First-principles data

LuPd2Sb in Fm-3m, No. 225 | HSE | calculated E_gap 0.00 eV
double perovskite Sr2AlTaO6 in Fm-3m, No. 225 | SevenNet-l3i5 (machine-learned potential) | energy per atom referenced to form 1 in space group P4/mmm -46.51 meV/atom
AgCdAlTe3 in Cm, +0.8% biaxial strain in the (001) plane | PET-MAD-S 1.6 (machine-learned potential) | elastic strain energy 0.720 meV/atom | average in-plane stress (tensile positive) 0.430 GPa
SrSbO3 in C2/m, No. 12 | GGA-PBEsol | G_VRH 48.24 GPa | E_Hill 129.5 GPa | Poisson's ratio from the Hill-averaged bulk and shear moduli 0.342 | longitudinal acoustic velocity (polycrystalline average) 5.794 km s⁻¹ | isotropic aggregate V_S 2.837 km s⁻¹
GeC in R3m, No. 160, using the SiC cell parameters | LAK | calculated E_gap 2.62 eV
Ca3V2O7 in I4/mmm, No. 139 | TASK | density of states within about 0.4 eV of the Fermi energy 0.285 states/eV per atom
Y6PbGe3Si4 in P1, No. 1, (001) in-plane biaxial strain of -3% | GGA-PBEsol | cell volume per atom 20.6 Å^3/atom
C15 ScNi2 | AM05 | cell volume per atom 13.1 Å^3/atom [experiment: volume = 13.84 Å³/atom (diffraction)]
La2IrGe in P21/m | SevenNet-0 (machine-learned potential) (remark: doubtful: it relaxed to a cell whose proportions differ from the given one's by over 8%) | G_VRH 16.27 GPa | E_Hill 45.06 GPa | Poisson's ratio from the Hill-averaged bulk and shear moduli 0.385 | longitudinal acoustic velocity (polycrystalline average) 3.182 km s⁻¹ | isotropic aggregate V_S 1.378 km s⁻¹ | θ_D from elastic constants 155.9 K
TiNbNiSi3 in Amm2 | MACE-MPA-0 (machine-learned potential) (remark: without LO-TO splitting) | highest phonon wavenumber at q = 0 (without LO–TO splitting) 438 cm-1
SnGeSe2 in C2/m, No. 12, +2% uniaxial strain parallel to [0001] | TM | elastic strain energy 1.716 meV/atom | uniaxial normal stress (compression negative) 1.115 GPa
PTeSe3 in P21/m, at 6 GPa | HSE | calculated E_gap 0.00 eV
Rh4NiCu5 in P3m1, +1% biaxial strain in the (0001) plane | GGA-PBEsol | cell volume per atom 12.5 Å^3/atom
InAl3PBi3 in Pmm2, No. 25, using the InGa3PBi3 cell parameters | r²SCAN (remark: doubtful: the result may have an error that comes from the set-up or the analysis) | mean radius of the first coordination shell around the aluminum site 2.555 Å
Ti2Te3 in R-3, +3% biaxial strain in the (10-10) plane, other dimensions held | LDA | density of states within about 0.2 eV of the Fermi energy 0.872 states/eV per atom
Ga2TeSe in Ima2, No. 46, (001) in-plane biaxial strain of +3% | MACE-MPA-0 (machine-learned potential) | cell volume per atom 27.3 Å^3/atom
TaW7 in P4/mmm, No. 123, (100) in-plane biaxial strain of +1% | EAM (force field) | elastic strain energy 5.116 meV/atom | average in-plane stress (tensile positive) 5.007 GPa
V2IrNi2Si4 in P3m1, No. 156, -1% uniaxial strain parallel to [0001] | PBEsol+DMFT | largest persistent d-electron local moment in the paramagnet 0.771 μ_B | largest instantaneous d-shell magnetic moment 2.083 μ_B | ratio of the quasiparticle effective mass to the band mass 1.607
Co5Al4Ge in P4/mmm, No. 123 | MACE-MPA-0 (machine-learned potential) | single-crystal elastic constant C44 124.1 GPa | Poisson's ratio from the Hill-averaged bulk and shear moduli 0.276 | longitudinal acoustic velocity (polycrystalline average) 6.940 km s⁻¹ | isotropic aggregate V_S 3.859 km s⁻¹ | θ_D from elastic constants 564.9 K
PtAg3 in P63/mmc, No. 194, initially P63/mmc | SOGGA | cell volume per atom 17.5 Å^3/atom
HfTiVTe6 in P3m1 | r²SCAN+D3(BJ) | lattice constant a 3.827 Å | c 19.60 Å | ρ_calc 6.968 g/cc | average nearest-neighbor distance ⟨d_NN⟩ 2.785 Å | shortest Te nearest-neighbour distance 2.731 Å | maximum first-shell Te–neighbour separation r_max 2.853 Å
BaCuSF in P4/nmm, No. 129 | GGA-PBEsol | electron band mass 0.49 m₀
GaCoF6 in R-3, No. 148, +1.5% strain along the [0001] axis, no transverse cell relaxation | CHGNet 0.3.0 (machine-learned potential) | elastic strain energy 0.586 meV/atom | uniaxial normal stress (compression negative) 0.988 GPa
MoW2Se3Te3 in P3m1, at 2 GPa | r²SCAN-L | density of states within about 0.2 eV of the Fermi energy 0.362 states/eV per atom